crystal  space group  system  expt.  functional  remark  calculated band gap [eV]
γ-CuI  F-43m  -  band gap 3.1 eV (approximate value)  HSE06+D3  -  2.74
Ruddlesden-Popper O₄Sr₂Ti  -  -  band gap 3.5 eV (powder, UV-Vis against BaSO4)  rev-vdW-DF2  -  2.01
TeCl4  C2/c  -  -  DFT-HSE06  it relaxed far from the starting structure  4.13
RbPb2Br5  I4/mcm  on the r2SCAN+rVV10 structure  optical gap 3.47 eV (polarized optical absorption edge)  HISS  -  4.13
lacunar spinel GaV4Se8  F-43m  -  band gap 0.17 eV (cubic lacunar spinel, single crystal, 300 K, infrared reflectivity)  HSE06+D3  -  0.72
AsS₂Tl  P2₁/c, monoclinic  on the r2SCAN+rVV10 structure  band gap 1.8 eV (lorandite)  B3LYP  it relaxed far from the starting structure  2.66
monoclinic CuMnO₂  -  on the r2SCAN+U structure  -  r2SCANh  -  1.53
Eu3In2P4  Pnnm  -  band gap 0.45 eV (orthorhombic, 298 K)  PBE0  -  1.13
O₃Pb₂  P2₁/c, monoclinic  -  -  DFT-HSE06  -  2.08
As₂Mn₂Zn  P3̄m1, trigonal  on the r2SCAN structure  -  G0W0 from r2SCAN+U  -  1.07
orthorhombic FeO₃Y  Pnma, orthorhombic  -  band gap 2.6 eV  DFT (LDA)  -  0.00
InNaTe₂  I4/mcm, tetragonal  on the r2SCAN+rVV10 structure  -  QSGW with the vertex  -  1.73
Cs₂Ge₃S₈Zn  P2₁/c, monoclinic  on the r2SCAN+rVV10 structure  Cs2Ge3S8Zn (phase not stated): band gap 3.32 eV  HISS  it relaxed far from the starting structure  3.66
ordoñezite (O₆Sb₂Zn)  -  -  band gap 3.35 eV (powder, UV-vis diffuse reflectance)  r2SCAN0  -  4.33
AuCl₄Rb  C2/c, monoclinic  on the r2SCAN+rVV10 structure  optical gap 2.37 eV (layered ABX4 type, monoclinic, powder absorption spectroscopy)  G0W0 from r2SCAN  -  4.36
Eu₃S₄  I4̄3d, cubic  on the r2SCAN structure  optical gap 1.7 eV (Th3P4 type, optical absorption edge)  PBEsol-1/2  -  0.00
CsLu₇S₁₁  Cmce, orthorhombic  -  -  LAK  -  2.62
ilmenite BiNaO₃  R3̄, rhombohedral  -  band gap 2.53 eV  PBE0  -  3.51
defect chalcopyrite ZnGa2S4  I-4  on the r2SCAN structure  -  DFT-HSE06  -  3.55
antifluorite Na₂S  -  -  -  MS2  -  3.09
rock-salt MnS  -  -  -  AM05  -  0.00
magnetite (Fe3O4)  Fd-3m  -  -  vdW-DF3-opt2  -  0.00
scheelite-type MoO₄Pb  -  on the r2SCAN structure  -  DFT-HSE06  -  3.75
AlBr3  P21/c  -  -  B3LYP  it relaxed far from the starting structure  6.27
zinc-blende ClCu  -  -  band gap 3.39 eV (γ)  HSEsol  -  2.29
rutile O₂Sn  -  on the r2SCAN structure  band gap 3.6 eV (tetragonal)  HSE06 with spin-orbit coupling  -  2.85
stannite Cu₂GeSe₄Zn  I4̄2m, tetragonal  -  Cu2GeSe4Zn (I-4): band gap 1.38 eV (powder, diffuse reflectance)  r2SCAN0  -  1.81
Ca12Al14O33  I-4  -  Ca12Al14O33 (C12A7, I-43d): band gap 7.0 eV  HSE06+D3  -  3.28
alpha-Cs3Sb2Cl9  P321  on the r2SCAN+rVV10 structure  optical gap 2.86 eV (single crystal, 295 K, UV-vis absorption edge)  DFT-HSE06  -  2.90
BaAl4Se7  Pc  -  -  MS2  -  2.98
rock-salt CaSe  -  -  band gap 3.85 eV (NaCl type, single crystal, 2 K, indirect, X conduction band to Gamma valence band)  HSE06+D3  -  2.86
InNaO₂  R3̄m, rhombohedral  on the r2SCAN structure  band gap 3.85 eV (powder, diffuse reflectance)  HSE06 with spin-orbit coupling  -  3.59